First-principles data

NiSe [R-3m] | rVV10 | wavenumber of the lowest-lying optical phonon at the Brillouin zone centre (negative if imaginary) 99.50 cm^-1
Nb4MoAl [P4/mmm, no. 123] | LDA | V/N 16.5 Å³/atom
NbNiSn [F-43m] | MACE-MPA-0 (machine-learned potential) | wavenumber of the lowest-lying optical phonon at the Brillouin zone centre (negative if imaginary) 194.8 cm^-1
Cs2NaRhF6 [Fm-3m, no. 225] | mBJ | calculated VBM–CBM gap 3.88 eV
LaSeO3H [P21/m], on the lattice of LaSeO3F | HSE06 | avg. NN distance rNN 1.908 Å | mean bond length between the H site and its 2 nearest neighbours 2.348 Å
Zr4Ta [P-1] | HSE06 (remark: doubtful: it relaxed to a cell whose proportions differ from the given one's by over 8%) | electronic density of states near the Fermi level (within about 0.4 eV) 1.052 states/eV per atom
CdHg3Se3Te [R3m] | HSE06 | calculated Eg^dir 0.255 eV
Ta2WC2Si [I4mm, no. 107] | MACE-MPA-0 (machine-learned potential) | elastic stiffness coefficient c44 16.96 GPa | Hill-averaged Poisson ratio 0.397 | longitudinal wave speed cL in a polycrystal 5.168 km/s | transverse wave speed cT in a polycrystalline solid 2.140 km/s | Debye temperature (elastic) 303.9 K
BaCaS2 [P63/mmc] | MACE-MPA-0+D3(BJ) (machine-learned potential) | E_f -2.20 eV atom⁻¹
cyclohexaselenium (Se), at p = 2 GPa | PET-MAD-S 1.6+D3(BJ) (machine-learned potential) (remark: without LO-TO splitting) | highest optical phonon frequency at Γ 224 cm^-1; vs experiment: Se (trigonal selenium, P3121) at ambient pressure: highest zone-centre phonon = 237 cm⁻¹ (single crystal, A1, Raman)
In4Bi [P-3m1], -0.8% uniaxial strain along [1-100] | PBEsol | V/N 26.9 Å³/atom
MgZnS2 [P3m1], +2.4% biaxial strain in the (0001) plane, other dimensions held | PET-OMat-S+D3(BJ) (machine-learned potential) | elastic strain energy 10.71 meV/atom | avg. in-plane stress (+ = tension) 3.256 GPa
Ta2Mo [Fmmm, no. 69] | r²SCAN | electronic density of states near the Fermi level (within about 0.2 eV) 0.875 states/eV per atom | average Fermi velocity 5.918 10⁵ m/s | polarization-averaged intraband plasma energy 7.699 eV | ρ0λ averaged over transport directions 5.964 10⁻¹⁶ Ω m²
Co2RhNi3Mg6 [Immm, no. 71], +2% biaxial (001) strain at constant perpendicular cell length | r2SCAN+SOC | electronic density of states near the Fermi level (within about 0.4 eV) 0.689 states/eV per atom | elastic strain energy 8.362 meV/atom | avg. in-plane stress (+ = tension) 4.656 GPa
CdHgZn2S4 [P-42m], +5.4% shear strain between [110] and [001] | PET-OMAD-S (machine-learned potential) | wavenumber of the lowest-lying optical phonon at the Brillouin zone centre (negative if imaginary) 40.69 cm^-1
CsRbHgGeSe4 [I222, no. 23] | PET-OMAD-S (machine-learned potential) | E_f -0.70 eV atom⁻¹
CdPbF6 [R-3], +3% biaxial strain in the (0001) plane | PBEsol | calculated VBM–CBM gap 2.31 eV
Sc3S4 [I4/mmm, no. 139], under biaxial strain of +1.6% in the (100) plane | BEEF-vdW | calculated VBM–CBM gap 0.00 eV
SiC [Cmmm, no. 65], at p = 4 GPa | r2SCAN+D3(BJ) | V/N 13.8 Å³/atom; vs experiment: SiC (27-layer polytype, R3m) at ambient pressure: volume = 10.34 Å³/atom (diffraction)
Cs2SI4 [I4/mmm, no. 139] | HSE06 | wavenumber of the lowest-lying optical phonon at the Brillouin zone centre (negative if imaginary) 18.43 cm^-1
RbPbSbCl6 [P312, no. 149] | HSE06 (remark: doubtful: a reported test of magnetic order or of stability may not show what is said of it) | calculated VBM–CBM gap 3.76 eV
Sr3NF3 [Pm-3m, no. 221] | r²SCAN | me* 0.43 m_0
BaSr3Pt4Ni4 [Pmm2] | r²SCAN | calculated VBM–CBM gap 0.00 eV
Sr3Se2Te [P-3m1] | PET-OMAD-S (machine-learned potential) | V/N 31.7 Å³/atom
zinc-blende CdSe [F-43m, no. 216], +3% [110] uniaxial strain, lateral dimensions fixed | r²SCAN (remark: without LO-TO splitting) | highest optical phonon frequency at Γ 156 cm^-1; vs experiment: unstrained CdSe (zincblende, F-43m): zone-centre TO phonon = 169 cm⁻¹ (300 K)
LaPd4Pt [Cmmm, no. 65] | PET-OMat-S (machine-learned potential) (remark: without LO-TO splitting) | highest optical phonon frequency at Γ 248 cm^-1
Sc2InN3 [P-3m1] | r²SCAN | V/N 11.9 Å³/atom
LuIrCoIn [F-43m] | r²SCAN (remark: without LO-TO splitting) | highest optical phonon frequency at Γ 180 cm^-1
PbZn3Se2STe [Cm, no. 8] | HSE06 | density 5.710 g/cm^3 | avg. NN distance rNN 2.510 Å | lattice parameter along the a axis 8.154 Å | lattice constant b 8.562 Å | c 6.058 Å | angle between the a and c axes of the conventional cell 97.52 °
GaAl2B2N5 [Cm, no. 8], applied [001]–[010] shear of +5.4% | r²SCAN | elastic strain energy 13.14 meV/atom | τ_shear 8.812 GPa
TiPtNiZn [I-4m2, no. 119], uniaxially strained by -0.75% along [100] | PBEsol | average Fermi velocity 1.547 10⁵ m/s | elastic strain energy 0.151 meV/atom | σ (uniaxial, tension positive) -0.517 GPa
Ni2GaSb [P-6m2, no. 187] | HSE06 | wavenumber of the lowest-lying optical phonon at the Brillouin zone centre (negative if imaginary) 144.6 cm^-1